Computed values

| compound | space group | experiment | theory | result |
|---|---|---|---|---|
| BaO6Sb2 | No. 162 | volume = 15.59 Å³/atom (294 K, diffraction) | GGA-PBE | average volume per atom 16 Å³/atom |
| WTe2 | R-3m | WTe2 (Pmn21): formation enthalpy = -38 kJ/mol (single crystal, 298.15 K, fluorine combustion calorimetry) | r2SCAN+rVV10 | E_form -0.1 eV per atom |